A-type Lu2O3 [P-3m1] | WC | volume: 12.0 Å³/atom [measured: Lu2O3 (I213): volume 14.02 Å³/atom (diffraction)]